Calculated properties

Formula  Space group  Case  Theory  Cell volume per atom [Å^3/atom]  measured
Ba2 O8 Te1 W1  I-4  -  LAK  17.2  -
As1 B1 Ga5 Sb5  Pmm2  -  PET-OMat-S (machine-learned potential)  26.8  -
theta-TaN  P-6m2  -  PET-OMAD-S (machine-learned potential)  10.6  volume = 10.78 Å³/atom (diffraction)
Ag3 Bi2 K3  P-6m2  -  PBEsol  30.4  -
Bi2Te3  R-3m  +2% biaxial strain in the (0001) plane  r2SCAN+rVV10  35.7  unstrained Bi2Te3 (R-3m): volume = 33.87 Å³/atom (diffraction)
In2 S1 Te1  Fmmm  -  PET-MAD-S 1.6 (machine-learned potential)  30.0  -
Nb6CN2  P-3m1  -  r²SCAN  13.8  -
Ag2 Al2 Co1  R-3m  in the ferromagnetic phase  PBE  15.2  -
HfSnO4  P-4m2  -  revPBE  12.0  -
Al1 Bi2 In1  P3m1  -  rSCAN  35.6  -
Ca1 O6 Sr1 Ti2  Amm2  -  PBE  12.2  -
Ag1 Co2 Sn1  F-43m  -  SCAN  15.1  -
B4 N5 Sc1  R3m  -  SevenNet-0 (machine-learned potential)  7.1  -
Al1 Gd1 O3  C2/m  -  PBE  12.4  Al1 Gd1 O3 (Pnma): volume = 10.38 Å³/atom (295 K, diffraction)
Ruddlesden-Popper Ba2RuO4  -  -2% strain applied along the [100] axis  PBE  15.7  -
Cu1 Ni3  I4/mmm  under 6 GPa pressure  PBEsol  10.4  -
In2GaAlN4  P3m1  P3m1 order with 30% unlike pairs  PBEsol  13.2  -
Co1 Na3 O3  I-43m  -0.75% strain applied along the [001] axis  PBE  15.8  unstrained Co1 Na3 O3 (P-1): volume = 13.78 Å³/atom (diffraction)
γ′-Pt3Al  -  -  PBE  15.0  -
Bi1 Mn1  P63/mmc  -1.5% isotropic strain within the (11-20) plane  AM05  21.4  -
Mg1 Mn1 O3  Pm-3m  -  CHGNet 0.3.0 (machine-learned potential)  10.4  -
MnCoB2  Pmn21  -  PBEsol  7.8  -
Pb6 S1 Se5  C2/m  -  GFN1-xTB (tight binding)  25.5  -
Ca1 Ga1 Nb1 O6 Sr1  I-4  -  PBEsol  11.8  -